formula; space group; theory; result; measured
Pu2AgKCl8; #10; r2SCAN+U; "DOS-weighted average of E − E_VBM over occupied Pu 5f states -0.49 eV; chlorine 3p occupation number per atom 5.4; DOS-weighted average of E − E_VBM over occupied Cl 3p states -2.66 eV"; -
Ac2ScMoO6; P21/c; r2SCAN+U; "V_zz at the Mo nucleus 0.55 ×10²¹ V/m²; EFG asymmetry parameter η at the Mo site 0.94; Mo quadrupolar coupling constant C_Q (absolute value) 0.293 MHz; frequency of the uppermost Mo NQR line 0.078 MHz"; -
Sr2Cs3Br7; #139; r2SCAN+rVV10; "shortest Sr–Br bond length 2.95 Å; shortest Cs–Br bond length 3.51 Å"; -
Ga2Cu4MnSc; #123; r²SCAN; "reflectance at 450 nm 41 %; reflectance at 550 nm 47 %; reflectance at 633 nm 57 %; reflectance at 650 nm 58 %"; -
C11H4O3S2; #4; r2SCAN+rVV10; "hole eff. mass (b direction) 1.3 m0; hole mass along the a-axis 1.9 m0"; -
Ga6InMg; #123; r²SCAN; "400–700 nm absorption cross section per volume of a sphere in water in the small-particle limit 2.7 μm²/μm³; 700–1350 nm absorption cross section per volume of a sphere in water in the small-particle limit 0.72 μm²/μm³"; -
SnK3Se3; #14; r2SCAN+rVV10; "hole effective mass at 9° from the a* axis 0.60 m0; hole eff. mass (b direction) 1.2 m0; m* of holes at 9° from the c-axis 4.5 m0"; -
AlGeO3; #162; r²SCAN; electron band mass 0.45 m0; -
Pt4HfMgSi2; #38; r²SCAN; "shortest Pt–Si bond length 2.42 Å; shortest Mg–Si bond length 2.73 Å; shortest Hf–Si bond length 2.78 Å"; -
KSbTeO6; #149; r²SCAN; "average Bader volume per K atom 20.8 Å^3; average Bader volume per Sb atom 9.3 Å^3; average Bader volume per Te atom 8.8 Å^3; average Bader volume per O atom 16.5 Å^3"; -
Na3P; P63cm; r²SCAN; volume 23.1 Å³ per atom; Na3P (P63/mmc): volume 23.32 Å³/atom (165 K, diffraction)
spinel MnLu2Se4; -; r2SCAN+rVV10; "m_e* (DOS) 0.46 m0; effective density of states at the conduction band edge at room temperature 7.7e+18 per cm³; energy separation to the next conduction band of the same spin 0.30 eV; hole effective mass 0.88 m0; hole density-of-states effective mass 1.3 m0; N_V (300 K) 3.8e+19 per cm³"; -